DFT results

r²SCAN gives the (100) Ba6CaMg surface (space group I4/mmm) (thickness t = 15.9 Å) an electronic density of states near the Fermi level (within about 0.2 eV) of 1.497 states/eV per atom.

sX-LDA predicts that Y-site Zr in Mg5La2Y (space group C2/m) (site fraction 1/4) has an electronic density of states near the Fermi level (within about 0.4 eV) of 0.764 states/eV per atom.

r²SCAN predicts that the (110) MnCu3Al4 surface (space group P4/mmm) (thickness t = 6.2 Å) has an electronic density of states near the Fermi level (within about 0.2 eV) of 0.316 states/eV per atom, a spin polarization near the Fermi level of -33.56 % and a largest local magnetic moment (spin contribution) of 3.879 μB.

revTPSS gives the (010) Pb4SnSSe4 surface (space group C2/m) (thickness t = 8.5 Å) (remark: doubtful: it includes the strain energy of another functional's geometry) a surface formation energy of 0.32 J/m².

LDA predicts that a neutral S vacancy (next to 2 O) in K2S2O5 (space group P21/m) (36-atom cell, from the pure elements) (remark: doubtful: it includes the strain energy of another functional's geometry) has an energy of formation of 3.50 eV.

r²SCAN predicts that Ti-site Mo in Ti2InAl (space group P4/mmm) (site fraction 1/16) has a substitutional energy of 0.69 eV.

r²SCAN predicts that SrPd2Sb (space group Pnma) has a V/N of 22.6 Å³ per atom.

HSEsol predicts that the (110) L21 Zr2TiAl surface (thickness t = 7.2 Å) has a net magnetic moment μ of 0.77 Bohr magnetons per atom.

PBEsol predicts that a neutral Si-on-Zn antisite in LaZnAl2Si (space group I4mm) (25-atom cell, from the pure elements) has an energy of formation of 0.07 eV.

PBEsol gives the (0001) Mg6IrPd2 surface (space group P-3m1) (thickness t = 8.5 Å) a surface formation energy of 1.04 J/m².

HSE06 predicts that URe2 (space group P6_3/mmc) has a computed E_g of 0.00 eV.

r²SCAN gives the neutral H self-interstitial in KSrRhH6 (space group F-43m) (36-atom host supercell) a maximum host-atom displacement of 0.336 angstrom.

HSE06 gives Ba2SrCaP2O (space group Immm) a Debye characteristic temperature from elastic data of 311.4 K.

HISS predicts that Ba-site Eu in Ba2Zn2SiSn (space group P-6m2) (site fraction 1/8) has an electronic density of states near the Fermi level (within about 0.4 eV) of 0.220 states/eV per atom, a spin polarization near the Fermi level of 6.96 %, a total spin moment per cell of 7.045 μB and a largest local magnetic moment (spin contribution) of 7.008 μB.

HSE06+D3(BJ) gives a neutral Se interstitial in Hf4TiS4Se6 (space group P3m1) (45-atom cell) a computed largest energy gap near the Fermi level of 0.587 eV and a computed ε(lowest unoccupied) − ε(highest occupied) of 0.587 eV.

r²SCAN predicts that Al-site Ga in La3Al2 (space group P4/mbm) (25% Ga-doped) has an electronic density of states near the Fermi level (within about 0.4 eV) of 1.081 states/eV per atom.

WC predicts that Mo5B2As (space group I4/mcm) has a computed E_g of 0.00 eV.

r²SCAN gives a neutral Si-on-Ti antisite in Ti2PdSi2 (space group P4/mbm) (30-atom cell) an avg. 1NN radial relaxation around the defect (+ outward, − inward) of 0.003 angstrom and a maximum host-atom displacement of 0.147 angstrom.

r²SCAN+D3(BJ) predicts that an atomically thin sheet of PtTe2 (space group P6_3mc) (3 ML) has an energy of cleavage of 0.51 J/m².

HSE06 predicts that Sc4FeGa (space group C2/c) (remark: doubtful: it includes the strain energy of another functional's geometry) has an enthalpy of formation of -0.09 eV atom⁻¹.

r²SCAN predicts that the (010) CsZnInP2 surface (space group C2/m) (thickness t = 8.3 Å) has an electron affinity χ of 2.88 eV.

LDA gives a (100)-oriented film of LaPdGaAl2 (t_film ≈ 9 Å, surface ∥ parent {100}_tet, Tl replacing the outermost Al) an electronic density of states near the Fermi level (within about 0.2 eV) of 0.651 states/eV per atom.

HSE06 gives rocksalt BaPo a lattice constant a of 7.180 angstrom, a ρ_calc of 6.215 g/cm3, a nearest-neighbor distance averaged over all atoms of 3.590 angstrom and an average distance d_avg from Ba to the 6 nearest atoms of 3.590 angstrom. Experimentally, it has a = 7.119 Å and a density of 6.3 g/cm³ (halite type).

HSE06 gives Si-site Ge in AgCuZnSiTe4 (space group I-4) (site fraction 1/4) (remark: doubtful: it includes the strain energy of another functional's geometry) a substitutional energy of 0.06 eV.

r²SCAN predicts that Co-site Ir in MnCoGa2 (space group P4/mmm) (site fraction 1/8) (remark: doubtful) has an electronic density of states near the Fermi level (within about 0.4 eV) of 0.491 states/eV per atom, a spin polarization near the Fermi level of -13.22 %, a total spin moment per cell of 20.85 μB and a largest local magnetic moment (spin contribution) of 3.405 μB.

HSE06 gives a neutral O-site vacancy in MgSc3O (space group Pm-3m) (40-atom simulation cell, with respect to the elemental phases) (remark: doubtful: it includes the strain energy of another functional's geometry) an energy of formation of 6.79 eV.

r²SCAN+rVV10 gives the (11-20) CsPbTlBr6 surface (space group P312) (thickness t = 3.8 Å) a valence band maximum below the vacuum level of 6.70 eV.

LDA predicts that the (010) Cu2CdGeS3Se surface (space group Cm) (thickness t = 11.7 Å) has a valence band maximum below the vacuum level of 5.58 eV.

AM05 predicts that Al-site Sn in Mo3Al2C (space group P4_132) (site fraction 1/16) (remark: doubtful: the cells may differ in a second way, such as a distortion that only some of them made, so their differences needn't come from the stated change) has an electronic density of states near the Fermi level (within about 0.4 eV) of 0.659 states/eV per atom.

vdW-DF2 gives a neutral Sc vacancy in Sc2IrAl (space group P4/mmm) (32-atom cell, from the pure elements) (remark: doubtful: it includes the strain energy of another functional's geometry) an energy of formation of 1.66 eV.

HSE06 gives a neutral I vacancy in BaSn2F5I (space group Pmma) (36-atom cell) a computed largest energy gap near the Fermi level of 2.881 eV and a computed ε(lowest unoccupied) − ε(highest occupied) of 0.000 eV.

r²SCAN+D3(BJ) gives a sheet of Hf2VS6 (space group R-3) (1 layer) a nearest-neighbor distance averaged over all atoms of 2.442 angstrom, a height difference Δz between the highest and lowest atoms of 2.854 angstrom and a lattice constant a of 6.117 angstrom.